Simulation summary

Task: estimate the optB88-vdW result for a two-dimensional crystal of S4VW (space group Pmmn, orthorhombic) (2L).
Answer: work function 5.96 eV

Q: What does PBEsol give for Pb substituting for Sc (site 2 of 2) in Sc2S3 (space group Fddd) (1 in 16)?
A: The lattice constant a is 7.401 Å, the lattice constant b is 10.39 Å, the lattice constant c is 21.89 Å, the mean distance from the doped site to its 6 nearest neighbours is 2.714 Å and the change in volume per atom is 2.375 %.

Task: estimate the PBE result for As2CaCd2 (11-20) (space group P-3m1, trigonal) (6.7-Å-thick slab).
Answer: electron affinity 4.20 eV

Q: What does PBE give for AsP3Sn4 (space group Pm-3m, cubic)?
A: The density of states within about 0.4 eV of the Fermi level is 0.356 states/eV per atom, the shear modulus (Hill average) is 36.78 GPa, the Young's modulus (Hill average) is 94.15 GPa, the highest zone-centre vibration of the computed cell is 201.4 cm⁻¹, the energy of mixing from SnP and SnAs in the Fm-3m structure is 10.98 meV/atom and the Poisson's ratio (Hill average) is 0.280.

Experimentally, LiF (Fm-3m) has an electron affinity of 1 eV (nanostructure, 15 nm nanocrystalline film on Si(001), not epitaxial, (e).
Q: What does HSE06@PBE give for a (110)-oriented surface of lithium fluoride (LiF) (space group Fm-3m, cubic) (15.6-Å-thick slab)?
A: The electron affinity is 0.91 eV.

Q: What does rVV10 give for MoWTe4 (space group C2/m) (remark: doubtful)?
A: The hole mass (harmonic mean over directions) is 1.437 m_e.

Q: What does PBE give for Cr replacing Ge (CrGe) in GeN4Si2 (space group Cc, monoclinic) (1/4 substitution)?
A: The net spin moment of the cell is 2 μB and the largest spin moment on one atom is 1.705 μB.

As measured, Lu2O3 (I213) has a volume of 13.94 Å³/atom (diffraction).
Task: estimate the MACE-MPA-0 (machine-learned potential) result for A-type Lu2O3 (space group P-3m1).
Answer: volume 12.7 Å³ per atom

Q: What does PBEsol give for Ag3CuRu4 (space group R-3m, rhombohedral)?
A: The volume is 14.3 Å³ per atom.

Q: What does PBEsol give for a neutral missing Y atom (Va_Y) in GaO7VY2 (space group Cm, monoclinic) (supercell size: 33 atoms)?
A: The mean outward shift of the defect site's first shell of neighbours is 0.303 Å and the largest shift of a host atom is 0.630 Å.

Q: What does MACE-MPA-0 (machine-learned potential) give for a neutral O vacancy (4-fold site) in HAlO2 (space group Cmc21) (32-atom cell, from the pure elements) (remark: doubtful: it includes the strain energy of another functional's geometry)?
A: The defect formation energy is 7.72 eV.

Task: estimate the r2SCAN+D3(BJ) result for BiAsSe2Te (space group R3m).
Answer: calculated smallest direct gap 0.604 eV

Q: What does PBE give for AgAl4Co (11-20) (space group R-3m, rhombohedral) (8.3-Å-thick slab)?
A: The surface energy is 1.20 J/m².

Task: estimate the MACE-MPA-0 (machine-learned potential) result for Pb6SSe5 (space group C2/m, monoclinic).
Answer: volume 29.7 Å³ per atom

Task: estimate the PBEsol result for L12 Pd3Ti (remark: doubtful).
Answer: density of states within about 0.2 eV of the Fermi level 0.324 states/eV per atom

Task: estimate the r²SCAN result for vanadium replacing Ti in NiSi2Ti (space group Pmmm, orthorhombic) (1/8 substitution) (remark: doubtful: it includes the strain energy of another functional's geometry).
Answer: substitution energy 0.65 eV